crystal, space group, case, expt., method, result
P2O3, -, sheet, -, HSE, calculated band gap 5.4 eV
Co, Fm-3m, -, "Young's modulus = 199.7 GPa (β (fcc), 298 K); Co (P63/mmc): shear modulus = 78 GPa; Co (cubic close-packed (fcc), nanocrystalline, Fm-3m): ordered moment = 1.8 μB (film, 21.6 nm, for Co, 300 K, SQUID magnetometry)", GGA-PBE, density of states within about 0.2 eV of the Fermi level 1.128 states/eV per atom; mean Fermi velocity 3.822 10⁵ m/s; spin polarisation near the Fermi level -73.61 %; largest spin moment on one atom 1.685 μB; shear modulus (Hill average) 99.38 GPa; Young's modulus (Hill average) 259.5 GPa
Sc2PbB2O7, R32, "under uniaxial strain of +2% in the [0001] direction, other dimensions fixed", -, GGA-PBE, "energy relative to the unstrained cell 1.962 meV/atom; uniaxial stress, positive in tension 2.003 GPa"
Rb2Mn2CoO4 (rubidium manganese cobalt oxide), C2/c, -, -, PBE+U, largest spin moment on one atom 4.500 μB